Computed values

[DFT-PBE] PN2H (C2): volume = 14 Å³ per atom
[DFT-r2SCAN] lithium tetrafluoroaluminate (P21/c): volume = 10 Å³ per atom
[DFT-r2SCAN] MgRhIn (Pmmm): volume = 20 Å³ per atom
[DFT-PBE] Sr2MnTiO6 (Fm-3m): volume = 12 Å³ per atom
[DFT-r2SCAN] Mn5Co8Al3 (C2/m): volume = 12 Å³ per atom
[DFT-PBE] A-site-ordered perovskite AgCu3V4O12: volume = 10 Å³ per atom [observed: volume 9.64 Å³/atom (300 K, diffraction)]
[DFT-r2SCAN] NaZn2InTe4 (I-42m): volume = 33 Å³ per atom
[r²SCAN+rVV10] Pb2FeMoO6 (I4mm): volume = 12 Å³ per atom
[DFT-PBE] Zr2Pt2InBi (I-42d): volume = 23 Å³ per atom
[r²SCAN+U] MnB2O4 (P21): volume = 8 Å³ per atom
[r²SCAN+rVV10] Ga2SO2(SO4)2F2 (Cm): volume = 14 Å³ per atom
[r²SCAN+rVV10] Cs2CuInCl6 (Fm-3m): volume = 26 Å³ per atom
[HSEsol] NaLiTl2Te4 (I-42m): volume = 31 Å³ per atom
[DFT-r2SCAN] CsCuSe (Cmcm): volume = 35 Å³ per atom
[r²SCAN+rVV10] AuI2Br (C2/m): volume = 38 Å³ per atom
[r²SCAN+rVV10] NaCl-type cesium bromide: volume = 47 Å³ per atom